DFT results

1. TiPd2Al3 in P-3m1: r2SCAN B_0 141 GPa
2. CeNi(BO3)2 in R-3: r2SCAN+U B_0 151 GPa
3. Fe2Co3Ga in P-3m1: r2SCAN B_0 209 GPa
4. Ag2SiS3 in P21/c: r2SCAN B_0 42 GPa
5. Cd2Pb2As3P in C2: r2SCAN+rVV10 B_0 53 GPa
6. Sc4Ir3 in R-3m: r2SCAN B_0 137 GPa
7. chromium(II,III) fluoride (Cr2F5) in C2/c: r2SCAN B_0 48 GPa
8. Fe4Ti2O9 in P1: r2SCAN B_0 198 GPa
9. Sc2Os3Ir in P6_3/mmc: r2SCAN B_0 246 GPa
10. Ni5Sb2 in C2/m: r2SCAN B_0 166 GPa
11. NiAs-type nickel(II) telluride: r2SCAN B_0 54 GPa; vs experiment: bulk modulus 103 GPa
12. Ag2CdSiTe4 in I-42m: r2SCAN B_0 45 GPa
13. BaPd2Sn in P6_3/mmc: r2SCAN+rVV10 B_0 62 GPa
14. strontium pyrotantalate (Sr2Ta2O7) in Cmcm: r2SCAN B_0 141 GPa
15. Be2TeSe in R3m: r2SCAN B_0 67 GPa
16. ErVO4 in I41/amd: r2SCAN B_0 150 GPa; vs experiment: bulk modulus 134 GPa (single crystal, single-crystal XRD in helium)
17. Cs2CaBr4 in I4/mmm: r2SCAN+rVV10 B_0 18 GPa
18. GeSi2S6 in C2/c: r2SCAN B_0 28 GPa
19. cadmium gallate (CdGa2O4) in Imma: r2SCAN B_0 184 GPa
20. Hf3Cu2Ga4 in Cm: r2SCAN B_0 137 GPa
21. Ni2V4O9 in Cc: r2SCAN+U B_0 211 GPa
22. LaMgNi4 in F-43m: r2SCAN B_0 118 GPa
23. LaNiCd in Cmcm: PBEsol B_0 66 GPa
24. Hg3TeS2 in Cc: r2SCAN+rVV10 B_0 54 GPa